PBEsol run on Pt₃AgCu₂Al₂ (#47), substitutional Pd impurity at the Cu site, 1 out of 8 finished: substitutional energy = -0.39 eV
HSE06 run on Sr₂SiS₄ (#11) finished: theoretical maximum bandgap in the neighbourhood of the Fermi energy = 3.952 eV, theoretical HOMO-LUMO energy gap ΔEHL = 3.952 eV [experiment: optical gap 4.35 eV (roughly, the onset of absorption, at an unstated temperature, by diffuse reflectance, on a powder)]